DFT results

| compound | symmetry | functional | volume per atom [Å³ per atom] | experiment |
|---|---|---|---|---|
| V2O5 | R-3m | r2SCAN | 15.6 | V2O5 (Pmmn): volume = 12.65 Å³/atom (diffraction) |
| HoMoBS | P63mc | PBE | 15.8 | - |
| AgBiSn<sub>2</sub>Se<sub>4</sub> | #8 | HSEsol | 25.5 | - |
| spinel Y<sub>2</sub>CdTe<sub>4</sub> | #227 | r2SCAN+rVV10 | 35.1 | - |